[PBEsol+DMFT] HoCoC (space group P42/mmc), at 2.5 GPa (remark: 4f levels left out): computed band gap Eg = 0.00 eV
[r²SCAN+D3(BJ)] PoBiBr (space group P3m1, #156), +3% [11-20] uniaxial strain: average electron effective mass = 0.14 mₑ
[rMS-RPBEl] AuPd2CoSn2 (space group P3m1, #156): ΔEf = -0.24 eV atom⁻¹
[GFN1-xTB (tight binding)] Pb5Se5Te (space group C2/m, #12): V/N = 27.6 Å3/atom
[LDA+SOC] CaInSn (space group P6_3/mmc, #194), under an applied pressure of 2 GPa: V/N = 24.0 Å3/atom
[HSE06] YCo (space group Cmcm), -2% uniaxial strain along [100]: computed band gap Eg = 0.00 eV
[PET-OMat-S+D3(BJ) (machine-learned potential)] 87R-carborundum (space group R3m, #160), +1.2% biaxial strain parallel to (11-20): V/N = 10.5 Å3/atom; vs lab value: unstrained SiC (R3m): volume 10.34 Å³/atom (diffraction)
[GW (G0W0@HSE06)] LiAgAlInS4 (space group I-4, #82): computed smallest direct gap = 3.655 eV
[PBEsol] Co3Pt4Cu5 (space group P3m1, #156): density of states within about 0.4 eV of the Fermi energy = 0.751 states/eV per atom, spin polarization near the Fermi level = -33.05 %, maximum atom-resolved spin moment = 1.836 Bohr magnetons
[rVV10] Si4H8N2S2 (space group C2/c): hole effective mass mh* harmonically averaged over directions = 4.699 mₑ
[PBEsol] Mg3CuO4 (space group R-3m, #166): V/N = 9.3 Å3/atom
[PBEsol] SrPdSn2 (space group Cmcm, #63): minimum optical phonon frequency ω_min at the Γ point (imaginary modes negative) = 34.22 1/cm
[PET-OMat-S (machine-learned potential)] ordered Ta0.6Nb0.4C (space group Immm, #71), +2.25% biaxial strain parallel to (010), zero out-of-plane strain: E_strained − E_unstrained = 25.15 meV/atom, average in-plane stress (σxx + σyy)/2 (tensile > 0) = 14.93 GPa
[r2SCAN] Ti3SiB (space group Cmcm, #63): lattice parameter a = 3.342 Å, length of lattice vector b = 10.06 Å, length of lattice vector c = 8.427 Å, theoretical density = 4.277 g/cm3, average nearest-neighbor distance ⟨dNN⟩ = 2.276 Å, smallest first-neighbour distance of boron = 2.176 Å
[SCAN] Li2NbF6 (space group P312, #149): density of states within about 0.2 eV of the Fermi energy = 0.818 states/eV per atom
[QSGW] lanthanum(III) fluoride (space group P6_3/mmc, #194), [0001] axis strained by +2%, remaining dimensions unchanged: computed band gap Eg = 12.76 eV; vs lab value: unstrained LaF3 (P-3c1): band gap 11.2 eV (at an unstated temperature)
[mTASK] CaCu2HfS4 (space group I222, #23), under an applied pressure of 3 GPa: median energy of optical excitations = 5.507 eV
[HSE06] CaSbO3 (space group R-3, #148), sheared by +1.5% between the [11-20] and [0001] axes: average nearest-neighbor distance ⟨dNN⟩ = 2.087 Å, smallest first-neighbour distance of calcium = 2.317 Å, maximum first-shell bond length around calcium = 2.583 Å
[TASK] GeI4 (space group C2/c): computed band gap Eg = 2.76 eV
[PBEsol] PtAu2AgIn2 (space group R3m, #160): density of states within about 0.2 eV of the Fermi energy = 0.394 states/eV per atom
[DD-RSH-CAM] LiSb3O4Br2 (space group Amm2, #38), +1% biaxial strain parallel to (100): computed smallest direct gap = 3.869 eV
[optB88-vdW] WMoIr2Ru4 (space group Amm2) (remark: doubtful: it includes the strain energy of another functional's geometry): ΔEf = -0.20 eV atom⁻¹
[HSE06] ZnSbSe2I (space group C2/m, #12): computed smallest direct gap = 2.084 eV
[HSE06] MnFe5CoGe (space group P2/m, #10), P2/m ordered phase, 32% dissimilar pairs: computed band gap Eg = 0.00 eV
[HSE06] Na2CdSnCl6 (space group R3, #146): computed band gap Eg = 3.68 eV
[rVV10] C3H3BrN2O3 (space group P2_1/m, #11): V/N = 11.7 Å3/atom
[HISS] C18H12N4 (space group P-1, #2), under an applied pressure of 1.5 GPa: computed band gap Eg = 2.42 eV
[MACE-MPA-0 (machine-learned potential)] MoMnRuZn (space group F-43m, #216): V/N = 14.0 Å3/atom
[SevenNet-l3i5 (machine-learned potential)] ScNbNi4Al2 (space group P-6m2, #187): elastic stiffness c44 = 45.86 GPa, ν (Hill average) = 0.355, vL (polycrystal) = 5.928 km/s, speed of sound (shear waves, polycrystal) = 2.810 km/s, elastic Debye temperature θD = 389.3 K
[HISS] CaRh3Ge2 (space group P6/mmm, #191), -1% [0001] uniaxial strain: computed band gap Eg = 0.00 eV
[PET-OMat-S (machine-learned potential)] ordered Ta0.875Nb0.125 (space group C2/m, #12): V/N = 18.3 Å3/atom
[r²SCAN+rVV10] Hf2FePtSb2 (space group I-42d): V/N = 19.7 Å3/atom